DFT results

crystal & space group & case & functional & result & expt. \\
\hline
Ag2TeI4 & I4/m & (100) biaxial strain, ε = +0.8% & SOGGA11-X & calculated smallest direct gap 4.061 eV & - \\
cesium hexafluoroaurate & R-3m & (0001) biaxial strain, ε = +0.5% & HSE06 & calculated smallest direct gap 4.759 eV & - \\
HgK2SiSe4 & I-42m & +1.2% axial strain in the [001] direction & M11 & calculated smallest direct gap 7.058 eV & - \\
lanthanum scandate & P-6m2 & lattice parameters set to LaYO3 values & LDA & calculated smallest direct gap 1.757 eV & unstrained LaScO3 (Pnma): band gap = 6.0 eV (onset of optical conductivity) \\
ZnCdMgO3 & P3m1 & 15 GPa & HSE06 & calculated smallest direct gap 1.959 eV & - \\
ZrTl2F6 & P-3m1 & - & HISS & calculated smallest direct gap 6.678 eV & - \\
Na2K3RbAs2 & P3m1 & -3% strain along [11-20], no Poisson relaxation & HSE06 & calculated smallest direct gap 0.703 eV; energy relative to the unstrained cell 3.484 meV/atom; uniaxial stress, positive in tension -1.150 GPa & - \\
smithsonite (zinc carbonate) & R-3c & - & mBJ & calculated smallest direct gap 6.773 eV & - \\
ordered Rb2Se0.5Te0.5 & R-3m & (11-20) biaxial strain, ε = -3.6% & evGW0@r2SCAN & calculated smallest direct gap 3.762 eV & - \\
CdZn3Se2STe & Cm & - & HSE06 & calculated smallest direct gap 1.790 eV & - \\
ordered Mg0.2Zn0.8O & R3m & - & HSE06 & calculated smallest direct gap 2.708 eV; hole mass (harmonic mean over directions) 0.829 m_e & Mg0.2Zn0.8O (alloy, Fm-3m): smallest direct gap = 4.73 eV (film, abstract says band gap) \\
Mg5Se3Te2 & Imm2 & - & SOGGA11-X & calculated smallest direct gap 4.496 eV & - \\
ordered Zr0.5Ti0.5S3 & Pm & - & DD-RSH-CAM & calculated smallest direct gap 1.675 eV & - \\
WCdBa2O6 & I4/m & 6 GPa & LDA & calculated smallest direct gap 3.159 eV & - \\
In3GaP3As & Amm2 & +2% biaxial strain in the (001) plane & LDA & calculated smallest direct gap 0.206 eV & - \\
SnSr4Te5 & I4/mmm & - & r2SCAN+SOC & calculated smallest direct gap 0.917 eV & - \\
CaAl2Si2-type Mg2BaAs2 & P-3m1 & - & HSE06 & calculated smallest direct gap 2.174 eV & - \\
lanthanum(III) sulfide & R-3 & lattice parameters set to Lu2S3 values & HSE06 & calculated smallest direct gap 3.117 eV & unstrained La2S3 (γ, Th3P4-defect structure, I-43d): optical gap = 2.9 eV \\
Pt3HfS8 & P-3m1 & - & HISS+SOC & calculated smallest direct gap 2.214 eV & - \\
GaAl3Mg4As4O4 & P1 & - & DD-r2SCANH+SOC & calculated smallest direct gap 2.611 eV & - \\
SnSrF6 & Fm-3m & - & HSE06 & calculated smallest direct gap 8.103 eV & - \\
SrB2SiO6 & R-3 & - & r2SCAN & calculated smallest direct gap 6.585 eV & - \\
GaAl3PAs3 & Amm2 & +3% biaxial strain in the (001) plane, other dimensions held & M05-2X & calculated smallest direct gap 3.789 eV & - \\
ordered In0.2Al0.8N & R3m & - & HSE06 & calculated smallest direct gap 2.520 eV & In0.2Al0.8N (alloy, P63mc): band gap = 4.44 eV (film, in the basal plane, 300 K, spectroscopic ellipsometry) \\
LiNbO3-type zinc metastannate & - & - & HSE06 & calculated smallest direct gap 3.136 eV & band gap = 3.4 eV \\
CSe & Pnma & - & HSE06+D3 & calculated smallest direct gap 4.237 eV & - \\
ZnBa2O2Cl2 & C2/m & - & LDA & calculated smallest direct gap 4.027 eV & - \\
AlGaInSb3 & Pmm2 & - & HISS & calculated smallest direct gap 1.185 eV & - \\
Sr2CdO3 & Imm2 & +2.4% biaxial strain in the (001) plane & HSE06 & calculated smallest direct gap 2.979 eV; energy relative to the unstrained cell 10.40 meV/atom; mean in-plane stress, positive in tension 4.236 GPa & - \\
digallium tritelluride & I41md & (001) plane strained biaxially by +1.5%, remaining dimensions unchanged & HISS & calculated smallest direct gap 2.141 eV & - \\
Cd3Mg2S4Se & R3m & (10-10) biaxial strain, ε = -0.75% & r2SCAN & calculated smallest direct gap 1.662 eV & - \\
Mg2CaTe3 & P-3m1 & - & RS-DDH & calculated smallest direct gap 2.451 eV & - \\